Q: What does r²SCAN give for the (11-20) surface of TiWCP (R3m) (7.8 Å film)?
A: The WF is 4.27 eV.

Q: What does r²SCAN give for the (100) face of monoclinic Fe$_5$Ni$_2$ intermetallic (No. 12) (slab thickness = 8.2 Å)?
A: The WF is 4.54 eV.

Task: estimate the PBE result for orthorhombic PtCoCuNi$_5$ intermetallic (No. 24).
Answer: cell volume per atom 11.7 A^3/atom

Task: estimate the r²SCAN result for an atomically thin sheet of 1T-cobalt ditelluride (3-layer slab).
Answer: WF 5.10 eV

Task: estimate the PBE result for an atomically thin sheet of HfTeS (remark: doubtful: it includes the strain energy of another functional's geometry).
Answer: mixing enthalpy ΔH$_{mix}$ with respect to HfS$_2$ and HfTe$_2$ in the same 2D structure 15.36 meV atom⁻¹

Q: What does PBEsol give for the (11-20) face of trigonal AgCuAl$_3$ intermetallic (No. 156) (slab thickness = 4.2 Å)?
A: The E$_{surf}$ is 0.99 J/m^2.

Task: estimate the PET-MAD-S 1.6 (machine-learned potential) result for orthorhombic NbMoS$_4$ (niobium molybdenum sulfide) (No. 31).
Answer: compression modulus 86 GPa

Q: What does PBE give for the (100) face of tetragonal LAO (LaAlO$_3$) (No. 140) (slab thickness = 5.4 Å)?
A: The E$_{surf}$ is 1.03 J/m^2.

Q: What does PBE give for the (100) face of tetragonal BaFe$_2$S$_4$ (barium iron sulfide) (No. 87) (slab thickness = 7.3 Å) (remark: doubtful: it includes the strain energy of another functional's geometry)?
A: The E$_{surf}$ is 0.14 J/m^2.

Task: estimate the PBE result for B replacing Ge in tetragonal Ge$_2$SiN$_4$ (No. 122) (1 out of 8) (remark: doubtful: it includes the strain energy of another functional's geometry).
Answer: substitutional energy 0.12 eV

Q: What does SevenNet-l3i5 (machine-learned potential) give for the (11-20) surface of GaAlPSb (R3m) (6.2 Å film)?
A: The E$_{surf}$ is 0.52 J/m^2.

Q: What does PBEsol give for the (110) face of orthorhombic Co$_2$PtCu intermetallic (No. 47) (slab thickness = 6.3 Å)?
A: The mean nearest-neighbor separation is 2.461 Å, the slab thickness between the outermost nuclei is 4.295 Å and the smallest interatomic separation is 2.377 Å.

Task: estimate the PBEsol result for α-germanium monotelluride.
Answer: cell volume per atom 26.0 A^3/atom
In the lab, GeTe (Fm-3m) shows a volume of 27.16 Å³/atom (diffraction).

Task: estimate the PET-MAD-S 1.6+D3(BJ) (machine-learned potential) result for orthorhombic MgHg$_2$STe$_2$(100) surface (No. 44) (slab thickness = 8.9 Å).
Answer: E$_{surf}$ 0.38 J/m^2

Task: estimate the PBEsol result for the (110) face of orthorhombic hafnium titanate (HfTiO$_4$) (No. 26) (slab thickness = 10.7 Å).
Answer: mean nearest-neighbor separation 1.873 Å, slab thickness between the outermost nuclei 9.366 Å and smallest interatomic separation 1.783 Å

Q: What does r²SCAN give for the (010) surface of SnSi4C2Ge3 (Cm) (3.6 Å film)?
A: The EA is 4.01 eV.

Task: estimate the HSE06@PBE result for an atomically thin sheet of α-lead monoxide (No. 129) (2-layer slab).
Answer: computed band gap 2.86 eV
As measured, bulk PbO (P4/nmm) has a band gap of 1.94 eV (300 K, optical absorption).

Task: estimate the LDA result for an atomically thin sheet of orthorhombic CdSn$_3$O$_4$ (cadmium tin oxide) (No. 38) (number of layers: 1) (remark: doubtful).
Answer: EA 4.03 eV

Task: estimate the r²SCAN result for the (11-20) face of rhombohedral HfTiSi$_2$ (hafnium titanium silicide) (No. 166) (slab thickness = 7.6 Å).
Answer: WF 4.31 eV

Q: What does PBE give for a neutral native As interstitial in zinc-blende indium(III) arsenide (periodic cell with 32 atoms)?
A: The total magnetic moment per cell is 0.923 μ_B and the max. atomic spin moment m$_s$ is 0.145 μ_B.

Task: estimate the PBE result for the (010) surface of In2AlP2Sb (Imm2) (4.3 Å film).
Answer: E$_{vac}$ − E$_{VBM}$ 4.50 eV

Task: estimate the vdW-DF-cx result for the (110) surface of zinc-blende GaN (F-43m) (6.4 Å film).
Answer: E$_{vac}$ − E$_{VBM}$ 5.89 eV
When GaN (P63mc) is measured, the ionisation energy is 7.5 eV (p-type; sum of electron affinity and band gap).

Task: estimate the PBEsol result for the (010) face of orthorhombic Ni$_2$InSb (nickel indium antimonide) (No. 31) (slab thickness = 18.3 Å).
Answer: WF 4.15 eV

Q: What does MACE-MPA-0 (machine-learned potential) give for orthorhombic iron ditelluride(010) surface (slab thickness = 6.3 Å)?
A: The E$_{surf}$ is 0.54 J/m^2.

Q: What does PBEsol give for trigonal tellurium(0001) surface (slab thickness = 10.0 Å)?
A: The computed band gap is 0.00 eV.
Measurements on bulk Te (P3121) find a band gap of 0.33 eV (0 K, direct).

Q: What does PBE give for tetragonal HfVZn$_6$ intermetallic (No. 123)?
A: The electronic DOS in a window of about ±0.4 eV centered on the Fermi energy is 0.556 states/eV per atom.

Q: What does PET-OMat-S (machine-learned potential) give for Sc substituting for Sn in SnOS (P213) (1 in 8)?
A: The substitutional energy is -3.98 eV.

Task: estimate the HSE06 result for Se substituting for S in a sheet of ZrS2 (1 in 24).
Answer: EA 5.07 eV

Task: estimate the PBEsol result for cubic barium metal (Ba) (No. 229).
Answer: length of lattice vector a 4.878 Å
Experimentally, it has a = 5.025 Å (cI2).

Q: What does LDA give for a (110)-cut slab of cobalt monosilicide (CoSi) (~10 Å thick, outermost Co replaced by Ni) (remark: doubtful)?
A: The WF is 5.04 eV.

Q: What does MACE-MPA-0 (machine-learned potential) give for rhombohedral Ta$_2$Nb$_2$C$_3$ (tantalum niobium carbide) (No. 160)?
A: The cell volume per atom is 12.4 A^3/atom.

Q: What does PBE give for the (001) surface of PtCo2Si6 (Immm) (5.7 Å film)?
A: The WF is 4.84 eV.